DFT results

HSE06+D3 run on LaFI2 (P63/mmc) finished: computed smallest direct gap = 3.775 eV
r2SCAN+rVV10 run on Zn₅SSe₃Te (R3m) finished: formation energy = -0.77 eV/atom
WC run on ScTiSi (P4/nmm) finished: volume = 17.7 Å³/atom
HSE run on Ni₃Al (I4/mmm) finished: density of states within about 0.2 eV of the Fermi level = 0.450 states/eV per atom, mean Fermi velocity = 4.545 10⁵ m/s
AM05 run on Ca2PdO4 (Cmmm) finished: computed band gap = 1.03 eV
LDA run on InAlBAs3 (P3m1) finished: formation energy = 0.03 eV/atom
r²SCAN run on RbZn2BO3Cl2 (R32), at 3 GPa finished: change in volume = -9.413 %
HSE run on ZnInGaS₃Te (P1) finished: computed band gap = 2.39 eV
r2SCAN+rVV10 run on Fe3Sn2Pb (P-6m2) finished: net magnetic moment = 1.25 μB/atom
SevenNet-l3i5 (machine-learned potential) run on Ba₈SbAs₃ (Amm2) finished: volume = 40.7 Å³/atom
r²SCAN run on CdRhNiHg (F4̄3m) finished: volume = 15.7 Å³/atom
HSE run on CaMnSn (P4/nmm), on the lattice of CaRhSn finished: density of states within about 0.2 eV of the Fermi level = 0.260 states/eV per atom, spin polarisation near the Fermi level = -39.35 %, largest spin moment on one atom = 4.469 μB
N12 run on NaBaSF (P4/nmm) finished: static dielectric constant = 12.6
MS-B86bl run on ZrSn₃S₈ (R3̄m) (remark: doubtful: it includes the strain energy of another functional's geometry) finished: formation energy = -0.57 eV/atom
PET-OMAD-S+D3(BJ) (machine-learned potential) run on CdZn2HgSeTe3 (Cm), -1% biaxial strain in the (001) plane finished: lowest optical phonon at the zone centre (negative if imaginary) = 17.47 cm⁻¹
GGA-PBEsol run on Ba4ZnIn (P4/mmm) finished: resistivity times mean free path, ρλ (along c) = 67.86 10⁻¹⁶ Ω m², Poisson's ratio (Hill average) = 0.225, longitudinal speed of sound in a polycrystal = 2.481 km/s, transverse speed of sound in a polycrystal = 1.477 km/s, elastic Debye temperature = 139.6 K
GGA-PBEsol run on Mn3Ge (I4/mmm), +0.5% biaxial strain in the (100) plane (remark: not the ground state) finished: lattice constant c = 6.881 Å, density = 8.531 g/cm³, mean distance to the nearest neighbour = 2.505 Å, shortest distance from Mn to its first shell of neighbours = 2.505 Å, longest distance from Mn to its first shell of neighbours = 2.592 Å, strain normal to the (100) plane = -0.622 %; vs lab value: unstrained Mn3Ge (tetragonal D0_22 Heusler, I4/mmm): a = 3.816, c = 7.261 Å
HSE12s run on Ti₂Ag (I4/mmm), -0.5% uniaxial strain along [001] finished: computed band gap = 0.00 eV
rVV10+U run on BiCrO₃ (R3̄c) (remark: not the ground state) finished: hole mass (harmonic mean over directions) = 2.470 m_e, largest spin moment on one atom = 2.718 μB; vs lab value: BiCrO3 (C2/c): ordered moment 2.55 μB (for Cr, by neutron diffraction)
PET-OMAD-S (machine-learned potential) run on NiAs-type SnCu (P6₃/mmc), -1.2% biaxial strain in the (10-10) plane finished: energy relative to the unstrained cell = 2.106 meV/atom, mean in-plane stress, positive in tension = -1.510 GPa
PET-OMat-S (machine-learned potential) run on Pt6AuMn (Fm-3m) (remark: not the ground state) finished: volume = 15.7 Å³/atom
r²SCAN run on Ti₄AsSbBi₂ (P2/m) finished: lowest optical phonon at the zone centre (negative if imaginary) = 15.70 cm⁻¹
GGA-PBEsol run on MgH₂CdO₂Cl₂ (P3m1) finished: elastic Debye temperature = 281.6 K
vdW-DF3-opt2 run on Cr₂CP₂ (C2/m), on the lattice of V2CP2 finished: computed band gap = 0.00 eV